Calculated properties

Cu1 Ga1 Y1 [C2/m] | r²SCAN | V/N 19 A^3/atom
CoNb2O6 [C2/m] | r2SCAN+U | V/N 12 A^3/atom [measured: CoNb2O6 (Pbcn): volume 11.32 Å³/atom (diffraction)]
Pr7C3I10 [P-1] | r2SCAN+rVV10 | V/N 34 A^3/atom
Cr1 Na1 O8 S2 [P3̄] | r2SCAN+U | V/N 12 A^3/atom
C₁₉H₁₁Cl₂CuN₃OS₂ [P1̄] | r2SCAN+rVV10 | V/N 12 A^3/atom
Hf6 V1 Zn5 [Cmmm] | r²SCAN | V/N 18 A^3/atom
Ca3PtAl3Ge2 [P-62m] | r²SCAN | V/N 20 A^3/atom
Ba3Ag2Si2 [C2/m] | r²SCAN | V/N 31 A^3/atom
Al1 Fr2 H6 Tl1 [Fm3̄m] | r²SCAN | V/N 18 A^3/atom
Ga3 Pd1 [Pnma] | r²SCAN | V/N 17 A^3/atom
Ca2 Ge1 Pd1 [Amm2] | r²SCAN | V/N 25 A^3/atom
Ga5 La3 [Cmcm] | r²SCAN | V/N 25 A^3/atom
Ir2 Ni1 Ti1 [P4/mmm] | r²SCAN | V/N 13 A^3/atom
Br6 Ca1 Cd1 Rb2 [P2₁/c] | r2SCAN+rVV10 | V/N 33 A^3/atom
Al2 Fe1 Hf1 [P2₁/m] | r²SCAN | V/N 16 A^3/atom
Fe2 Ga1 Ti1 [P4/mmm] | r²SCAN | V/N 13 A^3/atom [measured: Fe2 Ga1 Ti1 (Fm-3m): volume 12.54 Å³/atom (diffraction)]
Ba2 Cu3 Ga1 Sn4 [P4̄m2] | r²SCAN | V/N 24 A^3/atom
ordered Sr₀.₅Ca₀.₅CuZn [P3̄m1] | r²SCAN | V/N 22 A^3/atom
B1 Ni2 Y1 [P6₂22] | r²SCAN | V/N 13 A^3/atom
Ru5 Ta1 [Cmmm] | r²SCAN | V/N 14 A^3/atom
Mo1 Rh6 Sc1 [P4/mmm] | r²SCAN | V/N 14 A^3/atom
Cs3 F7 W1 [P4/mbm] | r2SCAN+U | V/N 21 A^3/atom
Sr3Fe2ScO9 [P-3m1] | r2SCAN+U | V/N 12 A^3/atom
C₁₄H₁₀BrN₃O₃ [P1] | r2SCAN+rVV10 | V/N 10 A^3/atom [measured: volume 11.27 Å³/atom (298 K, diffraction)]
Al3 Hf3 Ni1 Pd1 Rh1 [P6̄] | r²SCAN | V/N 17 A^3/atom
Ca1 Pd3 Zr2 [P4/mmm] | r²SCAN | V/N 20 A^3/atom
Fe1 Ge2 O4 [P4₁22] | r2SCAN+U | V/N 12 A^3/atom
Ir1 Rh1 Si1 [F4̄3m] | r²SCAN | V/N 15 A^3/atom
Pm1 Se4 Tb1 Tl2 [P2/m] | r2SCAN+rVV10 | V/N 29 A^3/atom
La2 Nb1 O6 Yb1 [P2₁/c] | r²SCAN | V/N 14 A^3/atom
TaPd5Ag2 [I4/mmm] | r²SCAN | V/N 16 A^3/atom
Na6PuO6 [R-3] | r2SCAN+U | V/N 14 A^3/atom